Simulation summary

At the MACE-MPA-0 (machine-learned potential) level, a free-standing 2D crystal of NbSe<sub>2</sub> (+0.75% biaxial strain in its plane) shows a lowest optical phonon at the zone centre (negative if imaginary) of 110.0 cm⁻¹. At the PBEsol level, LiBS<sub>2</sub> (P3m1, No. 156) shows a hole mass (harmonic mean over directions) of 0.890 m_e. At the PBEsol level, Al<sub>3</sub>Ni (I4/mmm, No. 139) shows a volume of 13.9 Å³/atom. At the TPSS level, LuYSi<sub>2</sub>O<sub>7</sub> (C2, No. 5) (+1.6% uniaxial strain along [001]) shows a mean electron effective mass of 0.47 m_e. At the HSE06@PBE level, GaBP<sub>2</sub> (R3m, No. 160) (+0.8% biaxial strain in the (0001) plane) shows a calculated smallest direct gap of 1.906 eV. At the r²SCAN level, ordered Mg<sub>0.4</sub>Cd<sub>0.2</sub>Zn<sub>0.4</sub>O (Imm2, No. 44) shows a mean electron effective mass of 0.28 m_e. At the PBE+U level, VNa<sub>2</sub>GeO<sub>5</sub> (P4/nmm, No. 129) shows a formation energy of -2.28 eV/atom. In the lab, unstrained FeN (F-43m) shows a volume of 9.99 Å³/atom (diffraction). According to PBEsol, zinc-blende FeN (F-43m) (-1.6% uniaxial strain along [110]) has a volume of 9.1 Å³/atom. According to PBEsol+U, Hf<sub>2</sub>LaNaO<sub>6</sub> (Cmmm, No. 65) (remark: doubtful) has a mean electron effective mass of 0.83 m_e. According to PW91, Ga3AlIn2N6 (P31m) has a mean electron effective mass of 0.14 m_e. At the PBEsol level, Mg<sub>2</sub>SrN<sub>2</sub> (P4mm, No. 99) (-1.5% uniaxial strain along [100]) shows a mean electron effective mass of 0.23 m_e. At the PBEsol level, ordered Hf<sub>0.5</sub>Ti<sub>0.5</sub>N (P4/mmm, No. 123) shows a lattice constant a of 3.094 Å, a lattice constant c of 4.366 Å, a density of 10.11 g/cm³, a mean distance to the nearest neighbour of 2.183 Å, a shortest distance from N to its first shell of neighbours of 2.183 Å and a longest distance from N to its first shell of neighbours of 2.188 Å. According to LDA, SnWS<sub>4</sub> (Imma, No. 74) (-3% biaxial strain in the (001) plane) has a density of states within about 0.4 eV of the Fermi level of 0.394 states/eV per atom. At the MACE-MPA-0 (machine-learned potential) level, ordered MgS<sub>0.5</sub>Se<sub>0.5</sub> (P4/mmm, No. 123) (+1.5% uniaxial strain along [110]) shows a volume of 19.5 Å³/atom. At the PBEsol level, CuInAg (Imm2, No. 44) shows a formation energy of 0.03 eV/atom. According to WC, Cr<sub>2</sub>PI (Pmn2<sub>1</sub>, No. 31) (remark: doubtful: it includes the strain energy of another functional's geometry) has a formation energy of 0.00 eV/atom. When SnMn3C (cubic antiperovskite, Pm-3m) is measured, the saturation moment per atom is 0.234 μB (powder, 5 K, SQUID magnetization). According to PBE, SnMn<sub>3</sub>C (P-4m2, No. 115) has a net magnetic moment of 0.00 μB/atom. According to r²SCAN, ordered InSb<sub>0.25</sub>P<sub>0.75</sub> (P-43m, No. 215) has a volume of 27.8 Å³/atom. At the LAK level, LiMg2Ga (Fm-3m) shows a density of states within about 0.2 eV of the Fermi level of 0.238 states/eV per atom and a mean Fermi velocity of 6.820 10⁵ m/s. According to vdW-DF-C09, Hg<sub>2</sub>O (Pn-3m, No. 224) (remark: doubtful) has a density of states within about 0.2 eV of the Fermi level of 0.307 states/eV per atom. At the PET-MAD-S 1.6+D3(BJ) (machine-learned potential) level, monoclinic In₃TeSeS (Cm, no. 8) (+1% biaxial strain in the (100) plane) shows an energy relative to the unstrained cell of 0.848 meV/atom and a mean in-plane stress, positive in tension of 0.423 GPa. At the GFN1-xTB (tight binding) level, Si3CGe2 (P3m1) (+3% biaxial strain in the (0001) plane) shows a density of states within about 0.2 eV of the Fermi level of 0.044 states/eV per atom, an energy relative to the unstrained cell of 17.04 meV/atom and a mean in-plane stress, positive in tension of 5.184 GPa. According to HSE06@PBE, HfSiO4 (Cmmm) has a calculated smallest direct gap of 3.708 eV. According to vdW-DF-cx, ordered W<sub>0.5</sub>Mo<sub>0.5</sub>O<sub>3</sub> (P4/n, No. 85) (-0.75% uniaxial strain along [100]) has a volume of 13.3 Å³/atom.